DFT results

Ta3Al5 [Cmmm] was studied in r²SCAN, where its electron-phonon coupling constant λ equals 0.391 and its electrons' mean free path at 300 K equals 8.486 nm. Li2IrSb (lithium iridium antimonide) [F-43m] was studied in r²SCAN, where its electron-phonon coupling constant λ equals 0.669 and its electrons' mean free path at 300 K equals 5.636 nm. Within r²SCAN, the Ti-Re-Mo compound TiRe2Mo [Fm-3m] is found to have an electron-phonon coupling constant λ of 0.192 and an electrons' mean free path at 300 K of 19.85 nm. the Ta-Al compound Ta2Al [Fmmm] (fixed Mo2Al cell) was studied in GGA-PBEsol, where its electron-phonon coupling constant λ equals 0.562 and its electrons' mean free path at 300 K equals 5.373 nm. HfAl7 [Fm-3m] (on the lattice of HfGa7) was studied in r²SCAN, where its electron-phonon coupling constant λ equals 0.668 and its electrons' mean free path at 300 K equals 6.279 nm. the Cu-Al compound CuAl7 [Fmmm] (fixed AgAl7 cell) was studied in r²SCAN, where its electron-phonon coupling constant λ equals 0.549 and its electrons' mean free path at 300 K equals 11.94 nm. C54-titanium disilicide ((100) in-plane biaxial strain of +1.6%) was studied in r²SCAN, where its electron-phonon coupling constant λ equals 0.325 and its electrons' mean free path at 300 K equals 10.55 nm. ZrTi3C2 [Pm] was studied in r²SCAN, where its electron-phonon coupling constant λ equals 0.390 and its electrons' mean free path at 300 K equals 4.416 nm. face-centered cubic iridium (uniaxially strained by -0.8% along [110]) was studied in GGA-PBEsol, where its electron-phonon coupling constant λ equals 0.388 and its electrons' mean free path at 300 K equals 9.439 nm. In the lab, unstrained Ir (Fm-3m) shows an electron–phonon coupling constant of 0.33 (by McMillan's formula, from Tc and Debye temperature with mu* = 0.13). Within r²SCAN, TaVB4 (tantalum vanadium boride) [Immm] is found to have an electron-phonon coupling constant λ of 0.546 and an electrons' mean free path at 300 K of 5.727 nm. Within GGA-PBEsol, the Li-Mg-Pt-Sn compound LiMgPtSn [F-43m] is found to have an electron-phonon coupling constant λ of 0.324 and an electrons' mean free path at 300 K of 13.85 nm. Within GGA-PBEsol, TaTiC (tantalum titanium carbide) [Cm] (fixed TaVC cell) is found to have an electron-phonon coupling constant λ of 0.508 and an electrons' mean free path at 300 K of 2.555 nm. Within r²SCAN, TaNb [P21/m] is found to have an electron-phonon coupling constant λ of 1.183 and an electrons' mean free path at 300 K of 2.566 nm. In the lab, TaNb (alloy, Im-3m) shows an electron–phonon coupling constant of 0.708 (by McMillan's formula). the W-V compound W3V [Fm-3m] was studied in GGA-PBEsol, where its electron-phonon coupling constant λ equals 0.193 and its electrons' mean free path at 300 K equals 22.52 nm. Within r²SCAN, ZrNbSi [Ima2] (on the lattice of ZrWSi) is found to have an electron-phonon coupling constant λ of 0.357 and an electrons' mean free path at 300 K of 6.163 nm. the W-Ir-Pt compound W2IrPt [Cmmm] was studied in r²SCAN, where its electron-phonon coupling constant λ equals 0.598 and its electrons' mean free path at 300 K equals 7.384 nm. Be2Cu [Fd-3m] was studied in r²SCAN, where its electron-phonon coupling constant λ equals 0.171 and its electrons' mean free path at 300 K equals 30.30 nm. Within r²SCAN, the Sr-Zn-In compound Sr2ZnIn3 [Cm] is found to have an electron-phonon coupling constant λ of 0.302 and an electrons' mean free path at 300 K of 9.038 nm. the Ta-W-Nb compound TaW3Nb2 [Cmm2] (fixed TaW3Mo2 cell) was studied in r²SCAN, where its electron-phonon coupling constant λ equals 0.488 and its electrons' mean free path at 300 K equals 9.111 nm. the Ti-Ag compound Ti5Ag [Cmmm] was studied in GGA-PBEsol (remark: doubtful), where its electron-phonon coupling constant λ equals 0.943 and its electrons' mean free path at 300 K equals 1.245 nm. Ta2Nb2CN [Imm2] (on the lattice of Ta2Mo2CN) was studied in r²SCAN, where its electron-phonon coupling constant λ equals 1.246 and its electrons' mean free path at 300 K equals 1.693 nm. Within r²SCAN, the Sc-Hf-Zr compound ScHfZr2 [Cmmm] is found to have an electron-phonon coupling constant λ of 1.497 and an electrons' mean free path at 300 K of 1.521 nm. Within GGA-PBEsol, rock-salt TaC [Fm-3m] (+0.75% shear strain between [001] and [110]) is found to have an electron-phonon coupling constant λ of 0.767 and an electrons' mean free path at 300 K of 4.713 nm. When unstrained TaC (Fm-3m) is measured, the electron–phonon coupling constant is 0.62. the Sr-Al compound Sr2Al3 [Fdd2] (fixed Ca2Al3 cell) was studied in GGA-PBEsol, where its electron-phonon coupling constant λ equals 0.675 and its electrons' mean free path at 300 K equals 2.933 nm.